In the lab, UO2 (Fm-3m) shows a band gap of 2.0 eV (fluorite).
Task: estimate the RPBE result for UO2 (uranium dioxide) (Fm-3m, cubic).
Answer: calculated energy gap 0.00 eV

Measurements on EuSe (Fm-3m) find a bulk modulus of 52 GPa (298 K).
Task: estimate the vdW-DF3-opt2 result for rocksalt europium selenide.
Answer: bulk modulus K 50 GPa